KBiP2S6 (P21): calculated and measured properties

Band gap: lab: 2.3 eV (powder, 295 K, UV-vis diffuse reflectance) | calculated: r²SCAN+rVV10 2.51 eV; DFT-PBE 2.23 eV; DFT-HSE06 3.06 eV; G0W0 with spin-orbit coupling 2.78 eV; DFT-r2SCAN 2.53 eV; DD-r²SCANH with spin-orbit coupling 2.79 eV
Volume: lab: 24.25 Å³/atom (293 K, diffraction) | calculated: DFT-r2SCAN 25.09 Å³/atom; r²SCAN+rVV10 23.92 Å³/atom; DFT-PBE 26.17 Å³/atom